Computed values

When PtNb (space group R-3m, No. 166) is calculated with PBEsol, the polycrystalline transverse sound velocity is 2.433 km/s and the θ_D from the mean sound velocity is 322.5 K.
When V2CaBaO7 (space group C2, No. 5) is calculated with PBEsol, the polycrystalline shear modulus in the Voigt-Reuss-Hill approximation is 21.57 GPa, the VRH Young's modulus is 58.20 GPa, the VRH Poisson's ratio is 0.349, the polycrystalline longitudinal elastic wave velocity v_l is 5.020 km/s and the polycrystalline transverse sound velocity is 2.418 km/s.
We ran PET-MAD-S 1.6 (machine-learned potential) on TaRb2Br6 (space group Fm-3m, No. 225) (remark: without LO-TO splitting) and found that its highest-frequency Γ mode without LO–TO splitting is 209 cm^-1.
When C7H9NO2Se (space group P1) (+2.4% uniaxial strain along [001]) is calculated with rVV10, the volume per atom is 10.0 Å³/atom.
We ran PBEsol on CuCa2F8 (space group C2/m, No. 12) (ε_biax = +1% in the (010) plane) and found that its magnetization M is 0.09 μB per atom.
We ran MN15 on CrCsTe2 (space group R3m, No. 160) and found that its magnetization M is 0.75 μB per atom.
When PbCs2Cl5Br (space group I4mm, No. 107) is calculated with r2SCAN, the volume per atom is 33.5 Å³/atom.
We ran r2SCAN on Ta2O5 (space group C2/m, No. 12) (under uniaxial strain of +2.4% in the [100] direction) and found that its energy difference ΔE with respect to the unstrained lattice is 0.570 meV atom⁻¹ and its tension-positive uniaxial stress is 0.737 GPa.
We ran OFR2 on ZnSnAsP (space group I212121) (+3.6% uniaxial strain along [100]) and found that its harmonic mean of the directional hole effective masses is 0.083 m₀.
We ran r2SCAN on Ba2Fe2O5 (space group P4/mmm) (remark: not the ground state) and found that its magnetization M is 1.05 μB per atom.
When LaNi7O12 (space group Im-3) (on the lattice of LuNi7O12) is calculated with N12, the near-Fermi-level density of states (DOS, window half-width ≈ 0.4 eV) is 0.635 states/eV per atom, the spin polarization near the Fermi level is -18.29 % and the largest single-site spin moment (m_max) is 0.415 μB.
We ran HSE06 on SnFe3 (space group P63/mmc, No. 194) (ε_biax = -0.5% in the (10-10) plane) (remark: doubtful) and found that its energy difference ΔE with respect to the unstrained lattice is 0.525 meV atom⁻¹ and its average in-plane stress (tensile positive) is -1.032 GPa.
We ran HSE06 on GaHf2N (space group R3m, No. 160) and found that its calculated E_g is 0.00 eV.
When GaCdAgTe2Se (space group Cc, No. 9) is calculated with MACE-MPA-0 (machine-learned potential), the volume per atom is 31.3 Å³/atom.
We ran r2SCAN+rVV10 on Al5Cu2Ag2Co (space group Cm, No. 8) and found that its ΔE_f is -0.14 eV atom⁻¹.
We ran rVV10 on C16H30Si2 (space group P-1, No. 2) (under 1.5 GPa) (remark: doubtful: the cell isn't fully relaxed; without LO-TO splitting) and found that its highest-frequency Γ mode without LO–TO splitting is 3061 cm^-1.
We ran PBEsol on PbBiAsSe5 (space group P-1) and found that its θ_D from the mean sound velocity is 160.4 K.
When Hg5CdS2Te4 (space group P3m1, No. 156) is calculated with Stillinger-Weber (force field), the volume per atom is 30.6 Å³/atom.
We ran PBEsol on La4SbP2Se (space group P2/m, No. 10) and found that its volume per atom is 28.5 Å³/atom.
When cubic TiBaO3 (under 8 GPa) is calculated with PBEsol, the conduction-band effective mass is 0.54 m₀. When TiBaO3 (P4mm) is measured, the electron mass is 6.5 m_e (n-type).
We ran HISS on Fe2WCSn (space group P4/mmm) (+2% biaxial strain in the (001) plane, other dimensions held) and found that its calculated E_g is 0.00 eV.
We ran PBEsol on cubic Laves phase PbAu2 (ε_biax = -1.5% in the (001) plane) and found that its volume per atom is 20.8 Å³/atom. Experiment gives unstrained PbAu2 (Fd-3m) a volume of 20.75 Å³/atom (diffraction).
When Pb2CsF5 (space group I4/mmm, No. 139) is calculated with rev-vdW-DF2, the bulk modulus K is 30 GPa.
When RhFe3Si4 (space group R3, No. 146) is calculated with HSE12s, the calculated E_g is 0.00 eV.